Computed values

GeSb2Te4, sheet / PBE (remark: doubtful) / ionization energy 5.01 eV
trigonal Al<sub>2</sub>GaP<sub>3</sub> in P3m1, no. 156, under biaxial strain of -2.4% in the (0001) plane / PBEsol+D3 / effective mass of electrons 0.32 m₀
rhombohedral N<sub>8</sub>Si<sub>3</sub>Zr<sub>3</sub> in R3, no. 146, -1% uniaxial deformation along [0001] / MACE-MPA-0+D3(BJ) (machine-learned potential) / E<sub>strain</sub> 0.810 meV atom⁻¹ / applied uniaxial stress (σ > 0 for tension) -2.262 GPa
monoclinic GeIn<sub>2</sub>O<sub>7</sub>Si in Cm, no. 8, under biaxial strain of +2% in the (010) plane, other dimensions fixed / RPBE+D3 / calculated smallest direct gap 2.346 eV
cubic Cu<sub>2</sub>Te / PBE+D4 / mean atomic volume 19.1 Å^3/atom
AuHO<sub>2</sub>, sheet, uniaxially strained by +0.75% along a shortest lattice vector / PBE0@PBE (remark: doubtful) / E<sub>vac</sub> − E<sub>CBM</sub> 4.29 eV
rhombohedral CoNi<sub>3</sub>Si<sub>8</sub> in R-3m, no. 166, under biaxial strain of -0.5% in the (0001) plane / PBE / cell length a 3.806 Å / unit-cell parameter c 37.61 Å / crystal density 4.854 g/cc / average distance from each atom to its closest neighbor 2.318 Å / shortest Si–neighbor distance in the first coordination shell 2.287 Å / distance from Si to its farthest first-shell neighbor 2.686 Å
tetragonal NbO<sub>9</sub>Sr<sub>3</sub>Ti<sub>2</sub> in P4/mmm, no. 123, under biaxial strain of -1.5% in the (001) plane / PBE / cell length a 3.928 Å / unit-cell parameter c 12.07 Å / crystal density 5.311 g/cc / average distance from each atom to its closest neighbor 2.123 Å / shortest Nb–neighbor distance in the first coordination shell 1.964 Å / distance from Nb to its farthest first-shell neighbor 2.018 Å
monoclinic ordered SnSe<sub>1.25</sub>S<sub>0.75</sub> in Cm, no. 8, -0.5% uniaxial deformation along [100] / PBE / distance from Sn to its farthest first-shell neighbor 2.750 Å / average lateral strain 0.110 %
rhombohedral AuMn in R-3m, no. 166 / PBEsol (remark: not the ground state) / magnetic moment 1.97 μB per atom
tetragonal ordered Ba<sub>0.5</sub>Ca<sub>0.5</sub>TiO<sub>3</sub> in P4mm, no. 99, +2% uniaxial deformation along [110] / PBE (remark: doubtful) / harmonic mean of the directional hole effective masses 1.536 m₀
hexagonal SeTe<sub>2</sub>Y<sub>2</sub> in P-6m2, no. 187 / PBEsol (remark: doubtful: it includes the strain energy of another functional's geometry) / formation energy from the elements -1.33 eV atom⁻¹
rhombohedral ordered Cd<sub>0.6</sub>Hg<sub>0.4</sub>S<sub>0.6</sub>Se<sub>0.4</sub> in R3m, no. 160, under biaxial strain of -1.5% in the (0001) plane, other dimensions fixed / r2SCAN (remark: without LO-TO splitting) / highest optical phonon frequency at Γ 296 cm⁻¹
h-BN, +1% uniaxial deformation along [1-100] / rev-vdW-DF2 / unit-cell parameter c 6.551 Å / crystal density 2.288 g/cc / average distance from each atom to its closest neighbor 1.452 Å / shortest N–neighbor distance in the first coordination shell 1.452 Å / distance from N to its farthest first-shell neighbor 1.460 Å / average lateral strain -0.082 %; vs measured: unstrained BN (hexagonal (layered), P63/mmc): a = 2.504, c = 6.661 Å; unstrained BN (hexagonal, P63/mmc): density 2.3 g/cm³ (theoretical full density)
cubic ordered Cd<sub>0.75</sub>Zn<sub>0.25</sub>S in P-43m, no. 215, shear strain of +1.5% between the [001] and [110] directions / HSE06@PBE / calculated E<sub>g</sub> 2.29 eV
cubic Li<sub>3</sub>Pb in Fm-3m, no. 225 / MACE-MPA-0 (machine-learned potential) (remark: without LO-TO splitting) / highest optical phonon frequency at Γ 304 cm⁻¹
tetragonal ordered In<sub>0.25</sub>Ga<sub>0.75</sub>Sb in I-42m, no. 121, ordered, space group I-42m / r2SCAN / mean atomic volume 30.4 Å^3/atom
wurtzite SZn, under biaxial strain of +2% in the (0001) plane / PBE0@PBE / calculated smallest direct gap 3.975 eV; vs measured: unstrained SZn (2H, P63mc): band gap 3.91 eV (2 K, gap at Gamma)
Zn4S2SeTe in P3m1 / MACE-MPA-0 (machine-learned potential) / c<sub>44</sub> 19.23 GPa / Voigt-Reuss-Hill Poisson ratio ν<sub>VRH</sub> 0.315 / longitudinal wave velocity of the polycrystalline aggregate 4.229 km s⁻¹ / transverse sound velocity v<sub>t</sub> of the polycrystalline aggregate 2.197 km s⁻¹ / Debye temperature from elastic wave velocities 256.5 K
Ni in Fm-3m, spins alternating (001) planes / PBEsol / mean atomic volume 10.3 Å^3/atom; vs measured: Ni (Fm-3m): volume 10.94 Å³/atom (293 K, diffraction)
trigonal Al<sub>3</sub>CoPt<sub>4</sub> in P3m1, no. 156 / r2SCAN / magnetic moment 0.21 μB per atom
monoclinic AgLiP<sub>2</sub>S<sub>6</sub> in C2, no. 5, under biaxial strain of -1.5% in the (010) plane, other dimensions fixed / PBEsol (remark: doubtful) / harmonic mean of the directional hole effective masses 0.931 m₀
orthorhombic ordered Hf<sub>0.5</sub>Zr<sub>0.5</sub>Si in Cmmm, no. 65, same cell size and shape as HfTiSi<sub>2</sub> / PBE (remark: doubtful) / average v<sub>F</sub> 5.049 10⁵ m/s
rhombohedral FeLaO<sub>3</sub> in R-3c, no. 167, opposite spins on successive (0001) layers / PBE (remark: doubtful) / ΔE relative to the FM-initialized calculation -125.6 meV per Fe atom